Calculated properties

ThPdSn (space group R3m, #160)
functional: r²SCAN
total magnetic moment per atom: 0.00 μ_B/atom

SrRu2P2 (space group I4/mmm, #139)
functional: GGA-PBEsol
volume: 17.8 Å3/atom

RbVWBr6 (space group P3m1, #156)
functional: r2SCAN+U+rVV10
largest atom-resolved magnetic moment: 2.51 μ_B
magnetisation μ0M: 0.00 T
energy change from FM to the most stable non-FM ordering: -144 meV per magnetic atom

VOBr2 (space group Immm)
functional: r2SCAN+rVV10
spin-spiral stabilization energy relative to the most stable collinear configuration: 0.5 meV per magnetic atom
spin-spiral period: 11 Å
deviation from collinearity of the nearest mutually rotated spins in the spin spiral: 57 degrees
spin rotation per unit length along the spiral propagation direction: 341 ° per nm

BeMnCl4 (space group Cmcm, #63)
functional: r2SCAN+U
mass density: 2.65 g/cc

sulvanite Cu3NbS4
functional: r²SCAN
mass density: 4.14 g/cc
E_compound − E_competing phases: -59 meV atom⁻¹
energy of cohesion: 4.46 eV/atom

LiCrS2 (space group Fd-3m, #227)
functional: r²SCAN
volume: 15.8 Å3/atom
lab value: LiCrS2 (P-3m1): volume = 15.57 Å³/atom (diffraction)

CoCl2 (space group Fd-3m, #227), transition: Curie
functional: r2SCAN+U fit to orders
Curie-Weiss temperature from energy mapping: 26 K
lab value: CoCl2 (CdCl2 type, R-3m): Curie-Weiss temperature = 38.1 K (magnetic susceptibility)

AcAsSe (space group P21/m, #11)
functional: r2SCAN+rVV10
energy to release solid Se: 1.86 eV per Se atom
mass of selenium liberated in step 1 relative to initial sample mass: 20.7 %

Hf2TeBr6 (space group C2/m, #12)
functional: r2SCAN+rVV10
total magnetic moment per atom: 0.00 μ_B/atom

Ba2LaPaO6 (space group Fm-3m, #225)
functional: r²SCAN
r2SCAN-calculated ε_inf: 4.07

Cs2CuAuO2 (space group Imm2, #44)
functional: r²SCAN
ΔHf: -1.00 eV/atom

Mn4B3C (space group Amm2, #38)
functional: GGA-PBE
largest atom-resolved magnetic moment: 1.71 μ_B
magnetisation μ0M: 0.00 T
absolute value of the spin polarization at EF: 0.0 %
energy change from FM to the most stable non-FM ordering: -12 meV per magnetic atom

LiSi2BN4 (space group Pc, #7)
functional: GGA-PBE
ΔHf: -0.98 eV/atom

Th2NF5 (space group I41/amd, #141)
functional: r2SCAN+rVV10
mass density: 8.35 g/cc
energy of cohesion: 6.65 eV/atom

La2AgIn (space group Fm-3m, #225)
functional: r²SCAN
ΔHf: -0.45 eV/atom